Simulation summary

2H delafossite copper(I) chromite; r2SCAN+U (remark: without LO-TO splitting); top optical phonon: 745 cm-1; vs experiment: CuCrO2 (3-layer polytype, R-3m): highest zone-centre phonon 702.7 cm⁻¹ (powder, Raman)
trigonal Rb₂CsSb₂Cl₉ (P3̄m1, trigonal); r2SCAN+rVV10 (remark: has imaginary modes; without LO-TO splitting); top optical phonon: 307 cm-1
orthorhombic PdLa (Cmcm, orthorhombic); r2SCAN meta-GGA (remark: without LO-TO splitting); top optical phonon: 120 cm-1
PbVO3 (P4mm); r2SCAN+U (remark: without LO-TO splitting); top optical phonon: 890 cm-1; vs experiment: highest zone-centre phonon 874 cm⁻¹ (single crystal, polarized Raman at room temperature)
Ba(O2)F3 (P-1); r2SCAN+rVV10 (remark: without LO-TO splitting); top optical phonon: 1659 cm-1
cadmium tin diphosphide chalcopyrite; r2SCAN+rVV10 (remark: without LO-TO splitting); top optical phonon: 350 cm-1
half-Heusler LiZnAs (F-43m); r2SCAN meta-GGA (remark: without LO-TO splitting); top optical phonon: 333 cm-1
orthorhombic FeMgF₄ (Cmmm, orthorhombic); r2SCAN+U (remark: without LO-TO splitting); top optical phonon: 512 cm-1